Computed values

Mg2SSe (R3m); LDA; calculated E$_{gap}$: 2.41 eV
LaYO3 (P3m1), at 5 GPa; GW (G0W0@PBE); calculated E$_{gap}$: 5.69 eV
ordered Ge$_{0.3}$Si$_{0.7}$ (Imm2); PBE; calculated E$_{gap}$: 0.46 eV [measured: Ge0.3Si0.7 (alloy, amorphous): optical gap = 1.5 eV (film, hydrogenated (a-SiGe:H), Tauc plot)]
Al$_{4}$N$_{3}$P (Pm), +0.5% equibiaxial strain in (001); optB88-vdW; calculated E$_{gap}$: 0.64 eV
TaAg$_{2}$ (I4/mmm), under 9 GPa; r2SCAN; calculated E$_{gap}$: 0.00 eV
InS, 2D form; HSE06@PBE; calculated E$_{gap}$: 2.76 eV
Y7GaN8 (P-6m2); PBE; calculated E$_{gap}$: 1.04 eV
PbZrO3 (Cmcm); GLLB-SC; calculated E$_{gap}$: 4.00 eV
ZrTi4V2N7 (R3m), +2% biaxial strain in the (0001) plane; LDA; calculated E$_{gap}$: 0.00 eV
ordered In$_{0.8}$Al$_{0.2}$P$_{0.2}$As$_{0.8}$ (Cm); HSE06@PBE; calculated E$_{gap}$: 0.78 eV
Au$_{3}$Cu$_{5}$Sn$_{8}$ (Pm); LDA+SOC; calculated E$_{gap}$: 0.00 eV
ordered W$_{0.5}$Mo$_{0.5}$Si$_{2}$ (P2), -2.4% equibiaxial strain in (001); HSE06; calculated E$_{gap}$: 0.30 eV
ordered Zr$_{0.5}$Ti$_{0.5}$Se$_{2}$, 2D form, -1% in-plane biaxial strain; RPBE; calculated E$_{gap}$: 0.00 eV
Ti$_{4}$Pt$_{3}$NiGe$_{4}$ (R3m); mBJ; calculated E$_{gap}$: 0.89 eV
SrTiO$_{3}$ (P4mm); HSE06; calculated E$_{gap}$: 3.22 eV [measured: SrTiO3 (perovskite): band gap = 3.2 eV (n-type anode, band-gap light photon energy)]
Ca2Sn (Pnma); r2SCAN; calculated E$_{gap}$: 0.27 eV [measured: band gap = 0.9 eV (PbCl2 type)]
AlN, in the GaN lattice; PBE0; calculated E$_{gap}$: 5.34 eV [measured: unstrained AlN (adamantine, P63mc): band gap = 6.2 eV (300 K)]
ordered In$_{0.5}$Ga$_{0.5}$P$_{0.5}$As$_{0.5}$ (R3m), -0.5% equibiaxial strain in (0001); HSE06; calculated E$_{gap}$: 0.74 eV
GaAlO$_{3}$ (R-3c); r2SCAN; calculated E$_{gap}$: 3.84 eV [measured: GaAlO3 (alloy, R-3c): band gap = 6.45 eV (film, XPS energy-loss onset)]
AgGaO$_{2}$ (P4/mmm); optB86b-vdW; calculated E$_{gap}$: 0.00 eV [measured: AgGaO2 (β, cristobalite type): band gap = 2.18 eV]
ordered Si$_{2.5}$Ge$_{1.5}$C (I-4m2); GFN1-xTB (tight binding); calculated E$_{gap}$: 0.00 eV
wurtzite InSb; B3LYP (remark: doubtful: the run may have ended in a false, metastable or unconverged electronic or spin state); calculated E$_{gap}$: 0.48 eV [measured: InSb (ZnS type, F-43m): band gap = 0.17 eV (298 K)]
ordered Mg$_{0.25}$Hg$_{0.25}$Zn$_{0.5}$S (P3m1), +1.2% equibiaxial strain in (0001); PBE+D3; calculated E$_{gap}$: 0.92 eV
ordered Ga$_{0.5}$Al$_{0.5}$N (P3m1), in the InAlN$_{2}$ lattice; PBEsol0; calculated E$_{gap}$: 3.39 eV